Formula & Symmetry & Theory & Remark & Result & expt. \\
\hline
tetragonal Sr2AlWO6 & I4/mmm & hybrid DFT (HSE06) & - & electronic permittivity 4.25; refractive index 2.06; birefringence 0.017; reflectance below the gap 0.120; electronic polarisability 14.5 Å³ per formula unit & - \\
trigonal Li2CeN2 & P-3m1 & hybrid DFT (HSE06) & - & electronic permittivity 6.78; refractive index 2.60; birefringence 0.473; reflectance below the gap 0.198; electronic polarisability 9.46 Å³ per formula unit & - \\
orthorhombic Ba3AlP3 & Cmce & r²SCAN and r²SCAN+rVV10 & - & electronic permittivity 7.77; ionic permittivity 11.9; refractive index 2.79; birefringence 0.129; reflectance below the gap 0.223; electronic polarisability 35.0 Å³ per formula unit & - \\
cubic thallium hexachlorostannate & Fm-3m & r²SCAN and r²SCAN+rVV10 & - & electronic permittivity 3.75; ionic permittivity 14.6; refractive index 1.94; birefringence 0.000; reflectance below the gap 0.102; electronic polarisability 27.4 Å³ per formula unit & refractive index = 1.886 (powder, at 589 nm, grain immersion in white light) \\
Sr2FeSbO6 & I4/m & hybrid DFT (HSE06) & - & electronic permittivity 4.26; refractive index 2.06; birefringence 0.021; reflectance below the gap 0.121; electronic polarisability 15.5 Å³ per formula unit & - \\
monoclinic boron disulfide & P2_1/c & hybrid DFT (HSE06) & - & electronic permittivity 4.10; refractive index 2.03; birefringence 0.661; reflectance below the gap 0.115; electronic polarisability 7.41 Å³ per formula unit & - \\
orthorhombic Rb2SnO2 & P2_12_12_1 & DFT (r2SCAN) & - & electronic permittivity 3.54; ionic permittivity 5.11; refractive index 1.88; birefringence 0.034; reflectance below the gap 0.094; electronic polarisability 13.4 Å³ per formula unit & - \\
Co(H3PO4)2(H2PO4)2 & P-1 & r²SCAN+U+rVV10 and HSE06 & - & electronic permittivity 2.42; ionic permittivity 2.46; refractive index 1.56; birefringence 0.066; reflectance below the gap 0.047; electronic polarisability 22.2 Å³ per formula unit & - \\
monoclinic strontium monofluorophosphate & P2_1/c & hybrid DFT (HSE06) & - & electronic permittivity 2.45; refractive index 1.56; birefringence 0.047; reflectance below the gap 0.048; electronic polarisability 6.36 Å³ per formula unit & - \\
triclinic BaBS3 & P1 & r²SCAN and r²SCAN+rVV10 & - & electronic permittivity 4.43; ionic permittivity 4.36; refractive index 2.11; birefringence 0.349; reflectance below the gap 0.127; electronic polarisability 16.0 Å³ per formula unit & - \\
Sn4(C2O4)(PO4)2 & P21/c & DFT (r2SCAN) & - & electronic permittivity 3.55; ionic permittivity 9.86; refractive index 1.88; birefringence 0.149; reflectance below the gap 0.094; electronic polarisability 34.0 Å³ per formula unit & - \\
tetragonal YTOS & I4/mmm & DFT (r2SCAN) & - & electronic permittivity 6.14; ionic permittivity 28.9; refractive index 2.48; birefringence 0.028; reflectance below the gap 0.181; electronic polarisability 24.6 Å³ per formula unit & - \\
LaHfF7 & P21 & DFT (r2SCAN) & - & electronic permittivity 2.19; ionic permittivity 5.50; refractive index 1.48; birefringence 0.009; reflectance below the gap 0.037; electronic polarisability 10.5 Å³ per formula unit & - \\
KLuW2O8 & C2/c & hybrid DFT (HSE06) & - & electronic permittivity 3.92; refractive index 1.98; birefringence 0.080; reflectance below the gap 0.108; electronic polarisability 18.2 Å³ per formula unit & refractive index = 2.03 (monoclinic I2/c, at 1000 nm, middle principal value) \\
tetragonal Sn2MoO6 & P4_2/mnm & r²SCAN+U and HSE06 & has imaginary modes & electronic permittivity 4.68; refractive index 2.16; birefringence 0.134; reflectance below the gap 0.135; electronic polarisability 14.1 Å³ per formula unit; highest polar longitudinal frequency 761 cm-1 & - \\
monoclinic InTa3O9 & P2_1/m & DFT (r2SCAN) & has imaginary modes & electronic permittivity 5.10; refractive index 2.26; birefringence 0.077; reflectance below the gap 0.149; electronic polarisability 21.6 Å³ per formula unit; highest polar longitudinal frequency 945 cm-1 & - \\
monoclinic SrLa2IrO6 & P2_1/c & PBEsol+U & - & electronic permittivity 5.80; ionic permittivity 17.3; refractive index 2.41; birefringence 0.205; reflectance below the gap 0.171; electronic polarisability 21.1 Å³ per formula unit & - \\
tetragonal Zn3Mn9O16 & P-4m2 & hybrid DFT (HSE06) & - & electronic permittivity 4.58; refractive index 2.14; birefringence 0.261; reflectance below the gap 0.132; electronic polarisability 39.9 Å³ per formula unit & - \\
hexagonal Ba5Re3O15Br & P6_3cm & DFT (r2SCAN) & - & electronic permittivity 3.64; ionic permittivity 7.48; refractive index 1.91; birefringence 0.060; reflectance below the gap 0.098; electronic polarisability 46.0 Å³ per formula unit & - \\
rhombohedral NbSb3(PO4)6 & R3 & hybrid DFT (HSE06) & - & electronic permittivity 3.02; refractive index 1.74; birefringence 0.025; reflectance below the gap 0.073; electronic polarisability 45.3 Å³ per formula unit & - \\
orthorhombic BaY2Se4 & Pnma & r²SCAN and r²SCAN+rVV10 & - & electronic permittivity 6.17; ionic permittivity 8.05; refractive index 2.48; birefringence 0.069; reflectance below the gap 0.181; electronic polarisability 30.3 Å³ per formula unit & - \\
cubic calcium titanium oxide & Pm-3m & hybrid DFT (HSE06) & - & electronic permittivity 5.00; refractive index 2.24; birefringence 0.000; reflectance below the gap 0.146; electronic polarisability 7.80 Å³ per formula unit & CaTiO3 (Pnma): electronic permittivity = 6 (300 K); CaTiO3 (perovskite, Pnma): refractive index = 2.38 (at 589 nm, single value), size of the birefringence = 0.017 (at 589 nm) \\
orthorhombic Lu2TiO5 & Cmcm & hybrid DFT (HSE06) & - & electronic permittivity 3.84; refractive index 1.96; birefringence 0.061; reflectance below the gap 0.105; electronic polarisability 12.9 Å³ per formula unit & - \\
hexagonal Ba3SbBO3 & P6_3/mmc & hybrid DFT (HSE06) & - & electronic permittivity 4.85; refractive index 2.20; birefringence 0.007; reflectance below the gap 0.141; electronic polarisability 26.2 Å³ per formula unit & - \\
monoclinic CaAgBiS3 & P2_1/m & hybrid DFT (HSE06) & - & electronic permittivity 7.56; refractive index 2.75; birefringence 0.292; reflectance below the gap 0.218; electronic polarisability 23.1 Å³ per formula unit & - \\
monoclinic Ge5F12 & P2_1/c & r²SCAN and r²SCAN+rVV10 & - & electronic permittivity 2.78; ionic permittivity 17.9; refractive index 1.67; birefringence 0.028; reflectance below the gap 0.063; electronic polarisability 21.4 Å³ per formula unit & - \\
triclinic rubidium hydrogen selenate & P1 & DFT (r2SCAN) & - & electronic permittivity 2.37; ionic permittivity 3.54; refractive index 1.54; birefringence 0.059; reflectance below the gap 0.045; electronic polarisability 8.42 Å³ per formula unit & - \\
Sr3FeRhO6 & R-3c & hybrid DFT (HSE06) & - & electronic permittivity 4.50; refractive index 2.12; birefringence 0.345; reflectance below the gap 0.129; electronic polarisability 18.8 Å³ per formula unit & - \\
orthorhombic Ba3SnTeS4 & Cmcm & hybrid DFT (HSE06) & - & electronic permittivity 5.07; refractive index 2.25; birefringence 0.020; reflectance below the gap 0.148; electronic polarisability 38.5 Å³ per formula unit & - \\
monoclinic antimony triselenide & P2_1/c & hybrid DFT (HSE06) & - & electronic permittivity 10.2; refractive index 3.20; birefringence 0.680; reflectance below the gap 0.274; electronic polarisability 25.8 Å³ per formula unit & Sb2Se3 (Pnma): electronic permittivity = 13.7 (in the basal plane); Sb2Se3 (amorphous): refractive index = 3.285 (at 1550 nm, ellipsometry) \\
monoclinic Na2Mn(SO4)2 & C2/c & r²SCAN+U and HSE06 & - & electronic permittivity 2.44; ionic permittivity 5.10; refractive index 1.56; birefringence 0.015; reflectance below the gap 0.048; electronic polarisability 12.3 Å³ per formula unit & - \\
monoclinic strontium hexahydroxozincate & P2_1/c & hybrid DFT (HSE06) & - & electronic permittivity 2.85; refractive index 1.69; birefringence 0.009; reflectance below the gap 0.066; electronic polarisability 13.0 Å³ per formula unit & - \\